Computed values

Formula	Space group	Case	Functional	Remark	Volume [Å^3/atom]	measured
MgYPt4	F-43m	-	HSEsol	-	17.4	-
Pb5Si3	Cm	-	WC	-	32.9	-
trigonal ordered PtS0.75Se1.25	P3m1	+1% biaxial strain in the (0001) plane	HSE06+D3(BJ)	doubtful: it relaxed to a cell whose proportions differ from the given one's by over 8%	18.3	-
monoclinic InBiS	C2/m	-	HSE06+D3(BJ)	-	27.3	-
trigonal ZrSnS2Te2	P3m1	-1.5% uniaxial strain along [11-20]	HSE06+D3(BJ)	-	25.1	-
rhombohedral CuSnS3	R-3	-	r2SCAN+D3(BJ)	-	20.7	-
tetragonal Pb2ScNbO6	P4/mmm	-	r2SCAN	-	13.4	-
rutile SnO2	P42/mnm	-	PBEsol	-	12.2	volume = 11.91 Å³/atom (diffraction)
La4O4TeS	Cmmm	-	r2SCAN	-	21.2	-
hexagonal KInO2	P63/mmc	+2% biaxial strain in the (11-20) plane	N12	-	14.8	-
orthorhombic CoAu2CuSn2	Immm	+1.5% uniaxial strain along [100]	r2SCAN	not the ground state; doubtful	18.0	-
orthorhombic InNbO4	Pnc2	+1.2% biaxial strain in the (001) plane	PET-OMat-S (machine-learned potential)	-	12.9	unstrained InNbO4 (P2/c): volume = 11.96 Å³/atom (diffraction)
tetragonal MnGa2S4	I-4	-	HSE06	-	22.3	MnGa2S4 (C2/c): volume = 20.77 Å³/atom (diffraction)
tetragonal TiPtAl2	P4/mmm	-	mBEEF	-	14.8	-
Ag2InAlTe2Se2	P1	-	LDA	-	27.8	-
tetragonal TaAg2In	P4mm	-	r2SCAN	-	18.3	-
Heusler Rh2CuSn	Fm-3m	-	r2SCAN	-	14.6	volume = 14.51 Å³/atom (diffraction)
orthorhombic LaYO3	Imma	-	r2SCAN+rVV10	-	15.3	-
tetragonal Fr2NaGaCl5F	I4mm	-	r2SCAN+D3(BJ)-ATM	-	26.4	-
CaPtP	I41md	-	TM	-	19.2	-
tetragonal LiKSTe4	I-4	-	MS-B86bl	-	38.9	-
rhombohedral La2InFeO6	R-3	-	SevenNet-l3i5 (machine-learned potential)	not the ground state	13.5	-
Sc2AlGa	Amm2	-	LDA	-	18.6	-
monoclinic ScInS3	P21/m	-	r2SCAN+D3(BJ)	-	24.4	-